Simulation summary

At the GW (G0W0 from r2SCAN) level, Sb2SnTe4 (R-3m) (+1.5% uniaxial strain along [1-100]) (remark: doubtful) shows a theoretical smallest direct gap of 0.380 eV.
According to hybrid DFT (HSE06), K2NiF4-type Ca2GeO4 (-0.75% biaxial strain in the (100) plane) has a volume of 11.6 Å³/atom. Experiment gives unstrained Ca2GeO4 (Pnma) a volume of 14.46 Å³/atom (295 K, diffraction).
At the DFT-LDA level, Li2Rb2Te4Zr (C222) (remark: doubtful: it includes the strain energy of another functional's geometry) shows a formation energy of -1.00 eV/atom.
At the HSE06+BSE level, C4H12F4O2Te2Pb2 (P-1) (at 4.5 GPa) shows a binding energy of the lowest direct exciton of 0.646 eV, an energy of the lowest bright exciton of 3.542 eV and a refractive index at 589 nm with excitons of 2.131.
According to PBEsol+DMFT, Co4HfIn4Pd4Zr3 (P-43m) (on the lattice of HfZr3Co4Ni4In4) has a largest lasting moment of a d shell in the paramagnet of 0.756 μB, a largest instantaneous moment of a d shell of 1.533 μB and a mass enhancement of the quasiparticles of 2.095.
At the rVV10 level, C6H4F4Br2P2 (P-1) (remark: without LO-TO splitting) shows a highest zone-center phonon of 3071 cm-1.
According to DFT (PBEsol), GaInMgO4 (R3m) (-1.6% biaxial strain in the (0001) plane) has a volume of 11.5 Å³/atom.
At the DFT (r2SCAN) level, Ag2Mg3P2S (P4/mmm) (at 12 GPa) shows a volume of 16.0 Å³/atom.
According to DFT-LDA, Y3MnAl3Si2 (P-62m) has a magnetic moment of 0.20 μB/atom.
At the PET-OMat-S (machine-learned potential) level, CaScAl6 (P4/mmm) shows a volume of 18.5 Å³/atom.
At the rVV10 level, MnIrO4 (P21) shows a formation energy of -1.21 eV/atom.
At the PET-OMat-S (machine-learned potential) level, Cs2Ag2NiPdSe4 (Pmm2) shows a formation energy of -0.35 eV/atom.
At the DFT (PBEsol) level, AgSe8W6 (R-3) shows a volume of 19.8 Å³/atom.
According to DFT (PBEsol), PdPt7 (Fm-3m) (at 6 GPa) has a density of states within about 0.2 eV of the Fermi level of 1.764 states/eV per atom.
At the DFT (r2SCAN) level, SrTiH4 (R-3m) (at 4 GPa) shows a volume of 10.2 Å³/atom.
At the DFT-LDA level, Sc2Zn2O5 (P-3m1) shows a formation energy of -2.77 eV/atom.
At the HISS level, La2Mn4Sn4Y (Immm) (at 4 GPa) (remark: not the ground state) shows a density of states within about 0.4 eV of the Fermi level of 0.452 states/eV per atom, a spin polarisation near the Fermi level of -53.44 % and a largest spin moment on one atom of 4.465 μB.
According to PET-OMat-S (machine-learned potential), CsInTe (Cmcm) has a bulk modulus of 14 GPa.
According to GLLB-SC, Cl6W (R-3) (+4.5% shear strain between [1-100] and [11-20]) (remark: doubtful) has a hole mass (harmonic mean over directions) of 3.967 m_e.
At the mBJ level, hexagonal O3Y2 (P-3m1) (-2.4% uniaxial strain along [1-100]) shows a hole mass (harmonic mean over directions) of 1.193 m_e.
According to optPBE-vdW, Fe2Ni9As (P4/mmm) (at 2.5 GPa) has a magnetic moment of 0.85 μB/atom.
At the DFT (PBEsol) level, ordered Sn0.5Ge2.5N4 (F-43m) shows a formation energy of -0.05 eV/atom.
According to HSE06+D3, Ga7InS3Se5 (P3m1) has a volume of 24.4 Å³/atom.
At the rVV10 level, Al3InSTe5 (Cm) (at 1.5 GPa) shows a hole mass (harmonic mean over directions) of 0.507 m_e.